Simulation summary

At the r²SCAN level, PtHf3C [No. 63] shows a volume of 17.0 Å³ per atom. According to r²SCAN+rVV10, C6H4Ag2N8 [No. 33] has a volume of 11.0 Å³ per atom. When it is measured, the volume is 11.56 Å³/atom (298 K, diffraction).